Relaxed structures from a DFT study of Ti on Ga's site in GaSb (F-43m)

They can include metastable forms and reference structures, such as a clean host or a free molecule. Learned potentials proposed many of the starting structures, and made any amorphous part.

A periodic cell (Ga63Sb64Ti, net moment 1 μB), relaxed in r2SCAN+rVV10:
128
Lattice="-12.2093 0 12.2093 0 12.2093 12.2093 -12.2093 12.2093 0" pbc="T T T"
Ga -3.059 3.059 0.002
Ga -6.096 6.098 0.006
Ga -3.081 0 3.081
Ga -6.105 3.053 3.055
Ga 0 3.06 3.06
Ga -9.158 6.107 3.053
Ga -3.052 6.108 3.054
Ga -12.211 9.141 3.076
Ga -6.106 9.162 3.055
Sb -4.577 4.579 4.578
Sb -7.63 7.631 4.58
Sb -10.683 10.686 4.579
Sb -13.74 13.736 4.578
Ga -6.105 0.003 6.105
Ga -9.156 3.053 6.105
Ga -3.054 3.053 6.105
Ga -12.206 6.101 6.111
Ga -6.105 6.103 6.105
Ga -0.003 6.1 6.099
Ga -15.262 9.16 6.105
Ga -9.158 9.161 6.102
Ga -3.052 9.161 6.108
Ga -12.213 12.21 6.102
Ga -6.106 12.208 6.105
Ga -9.155 15.258 6.104
Sb -7.632 4.579 7.633
Sb -10.681 7.634 7.629
Sb -4.58 7.631 7.63
Sb -13.736 10.683 7.629
Sb -7.631 10.684 7.63
Sb -16.788 13.735 7.63
Sb -10.684 13.733 7.627
Sb -13.736 16.787 7.63
Ga -9.129 -0.001 9.129
Ga -12.21 3.06 9.149
Ga -6.104 3.054 9.156
Ga -15.261 6.106 9.156
Ga -9.158 6.107 9.157
Ga -3.051 6.107 9.157
Ga -18.312 9.159 9.155
Ga -12.21 9.158 9.156
Ga -6.104 9.161 9.156
Ga -15.263 12.209 9.155
Ga -9.157 12.211 9.156
Ga -12.208 15.26 9.156
Ga -6.104 15.258 9.154
Ga -9.156 18.311 9.156
Sb -10.684 4.581 10.682
Sb -13.737 7.633 10.682
Sb -7.631 7.633 10.68
Sb -16.788 10.682 10.682
Sb -10.682 10.683 10.682
Sb -4.58 10.687 10.683
Sb -19.84 13.735 10.678
Sb -13.736 13.735 10.682
Sb -7.628 13.734 10.683
Sb -16.787 16.787 10.682
Sb -10.683 16.788 10.684
Sb -13.734 19.844 10.683
Ga -9.151 3.058 12.208
Ga -12.21 6.108 12.209
Ga -6.115 6.098 12.205
Ga -21.34 9.139 12.208
Ga -3.078 9.138 12.211
Ga -15.262 9.158 12.21
Ga -9.157 9.158 12.21
Ga -18.316 12.209 12.206
Ga -12.209 12.21 12.21
Ga -6.104 12.21 12.214
Ga -15.263 15.26 12.211
Ga -9.156 15.26 12.209
Ga -12.21 18.316 12.21
Ti -12.211 24.372 12.21
Sb -13.735 4.581 13.737
Sb -16.788 7.634 13.74
Sb -10.683 7.632 13.736
Sb -19.838 10.687 13.737
Sb -13.736 10.683 13.737
Sb -7.631 10.682 13.736
Sb -16.791 13.734 13.736
Sb -10.682 13.735 13.738
Sb -4.578 13.735 13.74
Sb -19.842 16.784 13.739
Sb -13.735 16.787 13.735
Sb -7.631 16.786 13.737
Sb -16.804 19.826 13.739
Sb -10.683 19.844 13.736
Sb -22.871 13.747 13.759
Sb -13.791 22.856 13.789
Ga -9.158 6.106 15.263
Ga -12.208 9.158 15.264
Ga -6.107 9.16 15.264
Ga -21.355 12.219 15.274
Ga -15.262 12.212 15.263
Ga -9.156 12.208 15.265
Ga -18.314 15.259 15.266
Ga -12.211 15.26 15.264
Ga -15.263 18.311 15.263
Sb -13.737 7.634 16.789
Sb -16.787 10.685 16.789
Sb -10.683 10.683 16.791
Sb -19.831 13.733 16.796
Sb -13.735 13.733 16.792
Sb -7.631 13.735 16.788
Sb -22.891 16.786 16.79
Sb -16.788 16.787 16.79
Sb -10.683 16.787 16.788
Sb -19.84 19.841 16.789
Sb -13.739 19.828 16.801
Sb -16.802 22.891 16.803
Ga -9.157 9.159 18.314
Ga -12.206 12.211 18.319
Ga -15.264 15.258 18.315
Ga -18.314 18.316 18.315
Sb -13.737 10.687 19.839
Sb -16.797 13.732 19.83
Sb -10.678 13.737 19.842
Sb -19.84 16.786 19.839
Sb -13.737 16.787 19.837
Sb -22.89 19.828 19.828
Sb -16.787 19.841 19.84
Sb -19.826 22.891 19.825
Ga -12.207 9.142 21.344
Ga -15.275 12.219 21.356
Sb -22.839 22.857 22.842
Sb -13.758 13.748 22.87
Sb -16.787 16.785 22.89
Sb -19.824 19.826 22.89

A periodic cell (Ga26Sb27Ti, charge +1), relaxed in HSE06:
54
Lattice="9.157 0 -9.157 0 9.157 -9.157 9.157 9.157 0" pbc="T T T"
Sb 10.638 10.669 -16.842
Sb 13.719 13.721 -16.784
Sb 16.718 16.739 -16.714
Ga 12.209 9.179 -15.261
Sb 10.688 13.721 -13.753
Sb 10.691 7.649 -13.731
Sb 7.641 10.693 -13.717
Sb 13.734 10.707 -13.737
Sb 16.784 13.726 -13.72
Sb 13.735 16.787 -13.735
Ga 6.111 6.112 -12.2
Ga 9.16 9.153 -12.2
Ga 15.258 9.176 -12.212
Ga 12.202 12.21 -12.2
Sb 10.686 4.597 -10.684
Sb 7.634 7.636 -10.679
Sb 13.733 7.647 -10.687
Sb 4.601 10.692 -10.675
Sb 10.682 10.685 -10.682
Sb 7.642 13.736 -10.675
Sb 13.748 13.725 -10.685
Sb 10.761 16.74 -10.746
Sb 16.816 10.694 -10.647
Ga 9.156 6.107 -9.156
Ga 6.115 9.153 -9.152
Ga 12.2 9.152 -9.159
Ga 9.159 12.198 -9.155
Ti 9.14 18.176 -9.173
Ga 6.098 3.066 -9.122
Ga 3.091 6.083 -9.12
Sb 7.63 4.596 -7.626
Sb 4.585 7.649 -7.62
Sb 10.679 7.633 -7.634
Sb 7.633 10.686 -7.629
Sb 13.713 10.69 -7.637
Sb 10.675 13.734 -7.634
Ga 6.075 0.062 -6.073
Ga 3.05 3.068 -6.1
Ga 9.137 3.056 -6.108
Ga 0.028 6.084 -6.064
Ga 6.103 6.115 -6.094
Ga 12.204 6.11 -6.111
Ga 9.155 9.151 -6.112
Ga 6.114 12.21 -6.111
Sb 4.58 4.588 -4.578
Sb 7.629 7.647 -4.576
Sb 10.672 10.69 -4.595
Ga 3.084 0.062 -3.08
Ga 0.027 3.065 -3.053
Ga 6.109 3.07 -3.051
Ga 3.06 6.114 -3.056
Ga 9.141 6.081 -3.087
Ga 3.054 3.059 -0.027
Ga 6.071 6.081 -0.024

A periodic cell (Ga26Sb27Ti, charge -1, net moment 2 μB), relaxed in HSE06:
54
Lattice="9.157 0 -9.157 0 9.157 -9.157 9.157 9.157 0" pbc="T T T"
Ga 12.204 12.208 -18.29
Ga 15.252 15.249 -18.289
Sb 10.7 10.713 -16.771
Sb 13.724 13.728 -16.796
Sb 16.737 16.736 -16.735
Ga 12.209 9.197 -15.263
Ga 9.182 12.208 -15.268
Ga 15.259 12.215 -15.258
Ga 12.214 15.258 -15.257
Ga 15.258 18.299 -15.258
Ga 18.293 15.25 -15.249
Sb 10.685 7.638 -13.75
Sb 7.631 10.691 -13.747
Sb 13.735 10.687 -13.735
Sb 10.675 13.728 -13.747
Sb 16.796 13.731 -13.726
Sb 13.734 16.805 -13.735
Ga 12.209 6.121 -12.205
Ga 9.156 9.157 -12.219
Ga 15.265 9.199 -12.205
Ga 6.109 12.207 -12.205
Ga 12.212 12.215 -12.212
Ga 18.293 12.214 -12.203
Ga 9.183 15.248 -12.219
Ga 15.257 15.26 -12.212
Ga 12.211 18.299 -12.21
Sb 10.691 4.58 -10.688
Sb 7.631 7.632 -10.684
Sb 13.752 7.638 -10.682
Sb 4.569 10.691 -10.683
Sb 10.684 10.685 -10.684
Sb 16.769 10.724 -10.7
Sb 7.63 13.746 -10.683
Sb 13.744 13.73 -10.674
Sb 10.735 16.736 -10.731
Ga 9.157 6.095 -9.156
Ga 6.095 9.156 -9.157
Ga 12.219 9.157 -9.154
Ga 9.158 12.214 -9.156
Ga 15.265 12.213 -9.175
Ga 12.22 15.25 -9.175
Ti 9.15 18.254 -9.162
Sb 7.626 4.58 -7.623
Sb 4.565 7.637 -7.628
Sb 10.683 7.632 -7.63
Sb 7.629 10.685 -7.629
Sb 13.744 10.692 -7.63
Sb 10.684 13.745 -7.628
Ga 3.051 3.052 -6.104
Ga 6.109 6.121 -6.103
Ga 9.159 9.158 -6.093
Sb 4.58 4.588 -4.576
Sb 7.632 7.638 -4.56
Sb 10.683 10.693 -4.566

A periodic cell (Ga26Sb27Ti, net moment 1 μB), relaxed in HSE06:
54
Lattice="9.157 0 -9.157 0 9.157 -9.157 9.157 9.157 0" pbc="T T T"
Sb 10.651 10.706 -16.82
Sb 13.712 13.72 -16.79
Sb 16.71 16.717 -16.719
Ga 12.197 9.193 -15.275
Ga 15.261 12.215 -15.263
Ga 9.16 6.086 -15.236
Sb 10.679 13.722 -13.751
Sb 10.685 7.646 -13.745
Sb 7.637 10.694 -13.731
Sb 13.731 10.694 -13.74
Sb 16.791 13.727 -13.726
Sb 13.737 16.793 -13.737
Ga 9.163 3.067 -12.209
Ga 6.11 6.106 -12.206
Ga 12.212 6.123 -12.212
Ga 9.159 9.157 -12.209
Ga 15.266 9.194 -12.202
Ga 12.208 12.214 -12.208
Ga 9.162 15.24 -12.233
Sb 10.775 16.712 -10.754
Sb 10.691 4.593 -10.688
Sb 7.633 7.635 -10.681
Sb 13.742 7.645 -10.684
Sb 4.586 10.697 -10.676
Sb 10.684 10.689 -10.683
Sb 16.802 10.729 -10.669
Sb 7.634 13.743 -10.677
Sb 13.754 13.721 -10.681
Ga 12.199 3.054 -9.157
Ga 9.157 6.102 -9.156
Ga 15.226 6.078 -9.153
Ga 6.108 9.158 -9.155
Ga 12.209 9.157 -9.156
Ga 9.16 12.21 -9.154
Ti 9.143 18.175 -9.182
Ga 6.109 3.062 -9.148
Ga 3.094 6.078 -9.149
Sb 7.626 4.593 -7.622
Sb 4.576 7.646 -7.625
Sb 10.681 7.635 -7.632
Sb 7.631 10.69 -7.628
Sb 13.731 10.693 -7.635
Sb 10.685 13.741 -7.631
Ga 6.089 0.028 -6.086
Ga 3.054 3.061 -6.1
Ga 9.158 3.056 -6.112
Ga 6.107 6.123 -6.095
Ga 12.204 6.105 -6.105
Ga 9.158 9.158 -6.103
Sb 4.58 4.591 -4.575
Sb 7.633 7.647 -4.564
Sb 10.679 10.693 -4.58
Ga 3.078 0.03 -3.07
Ga 6.11 3.063 -3.049

A periodic cell (Ga26Sb27Ti, charge -3, net moment 2 μB), relaxed in HSE06:
54
Lattice="9.157 0 -9.157 0 9.157 -9.157 9.157 9.157 0" pbc="T T T"
Ga 12.282 12.266 -18.284
Sb 17.027 16.751 -17.028
Sb 13.754 13.813 -16.763
Sb 10.835 10.861 -16.628
Ga 15.413 18.102 -15.444
Ga 15.246 12.22 -15.261
Ga 9.186 12.271 -15.184
Ga 12.288 15.344 -15.181
Sb 10.665 7.598 -13.768
Sb 7.606 10.639 -13.821
Sb 13.733 10.675 -13.736
Sb 10.71 13.814 -13.711
Sb 16.768 13.782 -13.747
Sb 13.754 17.006 -13.717
Ga 15.195 15.318 -12.276
Ga 12.209 6.108 -12.206
Ga 9.146 9.159 -12.248
Ga 15.263 9.185 -12.207
Ga 6.063 12.093 -12.246
Ga 12.211 12.22 -12.221
Ga 18.261 12.232 -12.241
Ga 9.164 15.234 -12.146
Ga 12.014 18.1 -12.071
Sb 10.679 4.571 -10.684
Sb 7.616 7.633 -10.7
Sb 13.772 7.615 -10.675
Sb 4.484 10.632 -10.714
Sb 10.688 10.667 -10.696
Sb 16.75 10.729 -10.726
Sb 7.575 13.661 -10.73
Sb 13.729 13.78 -10.7
Sb 10.431 16.748 -10.457
Ga 9.162 6.119 -9.152
Ga 6.061 9.156 -9.174
Ga 12.245 9.163 -9.151
Ga 9.145 12.196 -9.168
Ga 15.233 12.226 -9.209
Ga 12.132 15.231 -9.197
Ti 9.246 0.281 -9.072
Ga 6.173 15.242 -9.135
Sb 4.539 7.597 -7.654
Sb 7.63 4.57 -7.634
Sb 10.7 7.643 -7.61
Sb 7.61 10.667 -7.631
Sb 13.81 10.655 -7.617
Sb 10.71 13.666 -7.607
Ga 9.128 15.228 -6.175
Ga 6.102 6.107 -6.11
Ga 3.065 9.145 -6.09
Ga 9.154 9.164 -6.073
Ga 12.226 12.116 -6.09
Sb 4.572 4.555 -4.585
Sb 7.632 7.613 -4.546
Sb 10.689 10.661 -4.511

A periodic cell (Ga26Sb27Ti, charge -2, net moment 3 μB), relaxed in HSE06:
54
Lattice="9.157 0 -9.157 0 9.157 -9.157 9.157 9.157 0" pbc="T T T"
Ga 12.221 12.213 -18.283
Ga 15.281 15.266 -18.269
Sb 13.732 13.741 -16.793
Sb 16.805 16.805 -16.819
Sb 10.76 10.742 -16.707
Ga 12.219 9.163 -15.25
Ga 15.247 12.214 -15.252
Ga 12.218 15.247 -15.253
Ga 18.259 15.265 -15.29
Ga 15.278 18.264 -15.286
Ga 9.185 12.214 -15.248
Sb 10.671 7.619 -13.758
Sb 7.622 10.68 -13.753
Sb 13.732 10.676 -13.737
Sb 10.68 13.74 -13.737
Sb 16.796 13.734 -13.732
Sb 13.735 16.807 -13.736
Ga 12.201 6.114 -12.202
Ga 9.157 9.153 -12.223
Ga 15.257 9.182 -12.213
Ga 6.111 12.199 -12.201
Ga 12.218 12.214 -12.223
Ga 18.27 12.193 -12.208
Ga 15.249 15.246 -12.22
Ga 9.203 15.265 -12.19
Ga 12.186 18.264 -12.193
Sb 10.682 4.559 -10.69
Sb 7.627 7.623 -10.687
Sb 13.758 7.625 -10.679
Sb 4.56 10.68 -10.69
Sb 10.687 10.685 -10.688
Sb 16.759 10.682 -10.712
Sb 13.739 13.735 -10.672
Sb 7.627 13.758 -10.687
Sb 10.653 16.804 -10.666
Ga 9.157 6.085 -9.156
Ga 6.092 9.153 -9.156
Ga 12.225 9.154 -9.157
Ga 9.155 12.221 -9.158
Ga 15.263 12.192 -9.2
Ga 12.18 15.266 -9.21
Ti 9.196 0.085 -9.119
Sb 7.623 4.559 -7.631
Sb 4.557 7.619 -7.641
Sb 10.685 7.627 -7.628
Sb 7.626 10.685 -7.625
Sb 13.751 10.686 -7.625
Sb 10.685 13.754 -7.628
Ga 6.113 6.115 -6.11
Ga 9.156 9.154 -6.087
Ga 12.202 12.203 -6.111
Sb 4.579 4.582 -4.577
Sb 7.635 7.626 -4.553
Sb 10.689 10.687 -4.561

A periodic cell (Ga26Sb27Ti, charge +1), relaxed in DD-RSH-CAM with forces of up to 0.11 eV/Å left:
54
Lattice="9.157 0 -9.157 0 9.157 -9.157 9.157 9.157 0" pbc="T T T"
Sb 10.626 10.656 -16.854
Sb 13.719 13.721 -16.786
Sb 16.726 16.747 -16.722
Ga 12.205 9.185 -15.265
Sb 10.686 13.72 -13.753
Sb 10.693 7.652 -13.733
Sb 7.644 10.694 -13.717
Sb 13.734 10.707 -13.737
Sb 16.785 13.725 -13.72
Sb 13.735 16.79 -13.735
Ga 6.111 6.112 -12.2
Ga 9.161 9.152 -12.2
Ga 15.261 9.181 -12.209
Ga 12.202 12.21 -12.2
Sb 10.686 4.596 -10.684
Sb 7.634 7.635 -10.679
Sb 13.735 7.649 -10.689
Sb 4.601 10.693 -10.672
Sb 10.683 10.685 -10.682
Sb 7.644 13.737 -10.674
Sb 13.748 13.725 -10.683
Sb 10.753 16.747 -10.738
Sb 16.827 10.681 -10.635
Ga 9.156 6.106 -9.156
Ga 6.114 9.152 -9.152
Ga 12.2 9.15 -9.16
Ga 9.159 12.197 -9.155
Ti 9.14 18.169 -9.173
Ga 6.102 3.062 -9.124
Ga 3.089 6.086 -9.12
Sb 7.63 4.594 -7.625
Sb 10.679 7.632 -7.635
Sb 4.583 7.651 -7.617
Sb 7.632 10.685 -7.629
Sb 13.712 10.691 -7.639
Sb 10.674 13.735 -7.636
Ga 6.078 0.064 -6.076
Ga 3.049 3.068 -6.101
Ga 9.14 3.052 -6.113
Ga 0.028 6.087 -6.066
Ga 6.104 6.116 -6.094
Ga 12.204 6.11 -6.111
Ga 9.154 9.15 -6.112
Ga 6.114 12.211 -6.111
Sb 4.579 4.587 -4.578
Sb 7.627 7.649 -4.573
Sb 10.669 10.69 -4.595
Ga 3.081 0.064 -3.077
Ga 3.06 6.115 -3.056
Ga 9.142 6.084 -3.085
Ga 0.024 3.061 -3.048
Ga 6.111 3.071 -3.05
Ga 3.049 3.055 -0.024
Ga 6.072 6.083 -0.024

A periodic cell (Ga26Sb27Ti, charge +1, net moment 2 μB), relaxed in DD-RSH-CAM:
54
Lattice="9.157 0 -9.157 0 9.157 -9.157 9.157 9.157 0" pbc="T T T"
Sb 10.658 10.67 -16.834
Sb 13.709 13.705 -16.792
Sb 16.67 16.714 -16.705
Ga 12.198 9.211 -15.277
Ga 15.264 12.223 -15.261
Ga 9.157 6.104 -15.237
Sb 10.677 13.714 -13.752
Sb 10.687 7.647 -13.745
Sb 7.639 10.691 -13.73
Sb 13.732 10.685 -13.738
Sb 16.794 13.718 -13.72
Sb 13.736 16.79 -13.735
Ga 9.158 3.057 -12.194
Ga 6.107 6.112 -12.206
Ga 12.208 6.128 -12.214
Ga 9.157 9.166 -12.208
Ga 15.266 9.21 -12.198
Ga 12.209 12.223 -12.207
Sb 10.812 16.718 -10.757
Sb 10.688 4.586 -10.687
Sb 7.632 7.627 -10.682
Sb 13.736 7.641 -10.689
Sb 4.594 10.699 -10.68
Sb 10.684 10.68 -10.683
Sb 16.795 10.696 -10.656
Sb 7.641 13.745 -10.673
Sb 13.757 13.71 -10.677
Ga 12.193 3.052 -9.156
Ga 9.157 6.109 -9.156
Ga 15.215 6.084 -9.158
Ga 6.106 9.167 -9.157
Ga 12.21 9.166 -9.153
Ga 9.159 12.217 -9.155
Ti 9.137 18.128 -9.178
Ga 6.114 3.061 -9.149
Ga 3.103 6.085 -9.143
Sb 7.629 4.585 -7.622
Sb 4.583 7.642 -7.617
Sb 10.682 7.625 -7.631
Sb 7.631 10.68 -7.629
Sb 13.721 10.697 -7.63
Sb 10.676 13.743 -7.635
Ga 6.075 0.044 -6.077
Ga 9.165 3.048 -6.125
Ga 3.042 3.075 -6.102
Ga 6.112 6.128 -6.092
Ga 12.208 6.112 -6.105
Ga 9.158 9.165 -6.103
Sb 4.579 4.584 -4.577
Sb 7.632 7.646 -4.562
Sb 10.675 10.689 -4.582
Ga 3.087 0.046 -3.077
Ga 9.168 6.104 -3.069
Ga 6.118 3.078 -3.05

A periodic cell (Ga26Sb27Ti, charge -1, net moment 2 μB), relaxed in DD-RSH-CAM:
54
Lattice="9.157 0 -9.157 0 9.157 -9.157 9.157 9.157 0" pbc="T T T"
Ga 12.203 12.208 -18.29
Ga 15.25 15.248 -18.289
Sb 10.701 10.716 -16.771
Sb 13.724 13.727 -16.795
Sb 16.729 16.73 -16.726
Ga 12.208 9.199 -15.264
Ga 9.182 12.208 -15.268
Ga 15.26 12.214 -15.258
Ga 12.214 15.258 -15.258
Ga 15.256 18.301 -15.255
Ga 18.294 15.25 -15.248
Sb 10.686 7.638 -13.751
Sb 7.631 10.692 -13.747
Sb 13.735 10.687 -13.735
Sb 10.675 13.728 -13.747
Sb 16.794 13.731 -13.726
Sb 13.734 16.803 -13.735
Ga 12.209 6.122 -12.205
Ga 9.157 9.156 -12.22
Ga 15.266 9.201 -12.203
Ga 6.109 12.208 -12.205
Ga 12.212 12.214 -12.212
Ga 18.293 12.215 -12.204
Ga 9.182 15.247 -12.221
Ga 15.257 15.26 -12.212
Ga 12.214 18.301 -12.212
Sb 10.691 4.579 -10.688
Sb 7.631 7.633 -10.683
Sb 13.753 7.638 -10.683
Sb 4.568 10.692 -10.683
Sb 10.684 10.684 -10.684
Sb 16.767 10.728 -10.702
Sb 7.63 13.747 -10.684
Sb 13.744 13.73 -10.675
Sb 10.744 16.73 -10.74
Ga 9.157 6.094 -9.156
Ga 6.095 9.156 -9.157
Ga 12.22 9.157 -9.155
Ga 9.158 12.215 -9.156
Ga 15.265 12.214 -9.175
Ga 12.222 15.249 -9.175
Ti 9.15 18.25 -9.162
Sb 7.625 4.579 -7.622
Sb 4.564 7.637 -7.627
Sb 10.682 7.632 -7.63
Sb 7.63 10.684 -7.629
Sb 13.745 10.693 -7.63
Sb 10.684 13.746 -7.628
Ga 3.051 3.052 -6.104
Ga 6.11 6.122 -6.103
Ga 9.159 9.157 -6.092
Sb 4.58 4.588 -4.576
Sb 7.631 7.639 -4.558
Sb 10.682 10.693 -4.566

A periodic cell (Ga26Sb27Ti, net moment 1 μB), relaxed in DD-RSH-CAM:
54
Lattice="9.157 0 -9.157 0 9.157 -9.157 9.157 9.157 0" pbc="T T T"
Sb 10.654 10.68 -16.831
Sb 13.706 13.717 -16.789
Sb 16.685 16.719 -16.724
Ga 12.199 9.201 -15.276
Ga 15.262 12.216 -15.264
Ga 9.161 6.097 -15.242
Sb 10.687 7.652 -13.746
Sb 7.639 10.695 -13.73
Sb 13.729 10.698 -13.741
Sb 10.676 13.725 -13.748
Sb 16.792 13.729 -13.727
Sb 13.737 16.794 -13.737
Ga 9.16 3.059 -12.203
Ga 6.11 6.107 -12.207
Ga 12.208 6.121 -12.213
Ga 9.158 9.157 -12.208
Ga 15.259 9.201 -12.205
Ga 12.207 12.215 -12.207
Sb 10.689 4.59 -10.687
Sb 7.633 7.635 -10.681
Sb 13.737 7.647 -10.69
Sb 4.591 10.704 -10.676
Sb 10.684 10.688 -10.683
Sb 16.794 10.707 -10.665
Sb 13.76 13.717 -10.682
Sb 7.637 13.751 -10.672
Sb 10.809 16.716 -10.745
Ga 12.194 3.049 -9.154
Ga 9.157 6.102 -9.156
Ga 15.211 6.076 -9.158
Ga 6.107 9.158 -9.156
Ga 12.21 9.158 -9.155
Ga 9.159 12.21 -9.155
Ti 9.14 18.148 -9.189
Ga 6.114 3.057 -9.15
Ga 3.11 6.072 -9.14
Sb 7.628 4.59 -7.622
Sb 4.582 7.649 -7.617
Sb 10.681 7.635 -7.632
Sb 7.631 10.69 -7.629
Sb 13.727 10.699 -7.633
Sb 10.682 13.746 -7.635
Ga 6.082 0.033 -6.083
Ga 9.161 3.047 -6.118
Ga 3.049 3.066 -6.1
Ga 6.112 6.122 -6.092
Ga 12.204 6.107 -6.104
Ga 9.157 9.158 -6.103
Sb 4.58 4.592 -4.575
Sb 7.631 7.653 -4.561
Sb 10.678 10.693 -4.58
Ga 3.087 0.037 -3.073
Ga 9.163 6.098 -3.067
Ga 6.116 3.07 -3.049

A periodic cell (Ga26Sb27Ti, charge -3, net moment 2 μB), relaxed in DD-RSH-CAM:
54
Lattice="9.157 0 -9.157 0 9.157 -9.157 9.157 9.157 0" pbc="T T T"
Ga 12.29 12.268 -18.287
Sb 17.027 16.742 -17.026
Sb 13.752 13.823 -16.76
Sb 10.843 10.875 -16.621
Ga 15.417 18.096 -15.448
Ga 15.246 12.22 -15.265
Ga 9.184 12.274 -15.177
Ga 12.293 15.353 -15.175
Sb 10.663 7.597 -13.766
Sb 7.602 10.633 -13.825
Sb 13.733 10.678 -13.736
Sb 10.713 13.824 -13.712
Sb 16.764 13.787 -13.747
Sb 13.755 17.026 -13.716
Ga 6.056 12.084 -12.252
Ga 15.191 15.325 -12.281
Ga 12.207 6.108 -12.204
Ga 9.143 9.159 -12.248
Ga 15.263 9.183 -12.207
Ga 12.208 12.22 -12.221
Ga 18.264 12.236 -12.246
Ga 9.159 15.228 -12.146
Ga 12.008 18.094 -12.068
Sb 10.679 4.567 -10.681
Sb 7.616 7.631 -10.701
Sb 13.771 7.613 -10.673
Sb 4.478 10.626 -10.718
Sb 10.687 10.665 -10.695
Sb 16.745 10.74 -10.731
Sb 7.569 13.654 -10.736
Sb 13.73 13.785 -10.704
Sb 10.432 16.739 -10.457
Ga 9.162 6.12 -9.151
Ga 6.06 9.156 -9.177
Ga 9.143 12.196 -9.169
Ga 15.228 12.23 -9.206
Ga 12.134 15.223 -9.193
Ti 9.249 0.298 -9.069
Ga 12.244 9.162 -9.149
Ga 6.173 15.236 -9.14
Sb 4.541 7.596 -7.657
Sb 7.632 4.567 -7.635
Sb 10.702 7.641 -7.608
Sb 7.611 10.665 -7.633
Sb 13.813 10.651 -7.613
Sb 10.713 13.66 -7.604
Ga 9.133 15.221 -6.173
Ga 6.104 6.106 -6.113
Ga 3.065 9.144 -6.091
Ga 9.156 9.163 -6.073
Ga 12.232 12.112 -6.085
Sb 4.572 4.558 -4.584
Sb 7.634 7.612 -4.547
Sb 10.692 10.656 -4.508

A periodic cell (Ga26Sb27Ti, charge -2, net moment 3 μB), relaxed in DD-RSH-CAM:
54
Lattice="9.157 0 -9.157 0 9.157 -9.157 9.157 9.157 0" pbc="T T T"
Ti 9.189 9.212 -18.282
Ga 12.225 12.219 -18.284
Ga 15.275 15.261 -18.281
Sb 13.738 13.747 -16.789
Sb 16.773 16.788 -16.784
Sb 10.759 10.748 -16.709
Ga 15.25 12.209 -15.258
Ga 12.212 15.25 -15.258
Ga 18.269 15.257 -15.283
Ga 15.265 18.281 -15.271
Ga 12.221 9.168 -15.249
Ga 9.186 12.22 -15.244
Sb 10.675 7.622 -13.757
Sb 7.628 10.684 -13.747
Sb 13.737 10.681 -13.733
Sb 10.683 13.746 -13.731
Sb 16.79 13.737 -13.735
Sb 13.735 16.799 -13.737
Ga 12.199 6.112 -12.203
Ga 9.158 9.151 -12.222
Ga 15.256 9.178 -12.214
Ga 6.107 12.2 -12.205
Ga 12.213 12.209 -12.22
Ga 18.274 12.201 -12.214
Ga 15.253 15.248 -12.217
Ga 9.191 15.26 -12.196
Ga 12.2 18.28 -12.205
Sb 10.683 4.558 -10.687
Sb 7.63 7.625 -10.684
Sb 13.752 7.627 -10.68
Sb 4.566 10.684 -10.684
Sb 10.685 10.683 -10.687
Sb 16.752 10.699 -10.719
Sb 7.627 13.75 -10.686
Sb 13.736 13.738 -10.678
Sb 10.688 16.788 -10.697
Ga 9.156 6.084 -9.157
Ga 6.093 9.15 -9.155
Ga 12.222 9.155 -9.158
Ga 9.157 12.217 -9.156
Ga 15.256 12.2 -9.196
Ga 12.187 15.258 -9.199
Sb 7.626 4.558 -7.63
Sb 4.559 7.622 -7.636
Sb 10.682 7.628 -7.631
Sb 7.627 10.683 -7.628
Sb 13.748 10.688 -7.627
Sb 10.688 13.749 -7.625
Ga 6.112 6.112 -6.113
Ga 9.156 9.155 -6.09
Ga 12.205 12.204 -6.108
Sb 4.579 4.585 -4.577
Sb 7.634 7.628 -4.559
Sb 10.687 10.689 -4.564
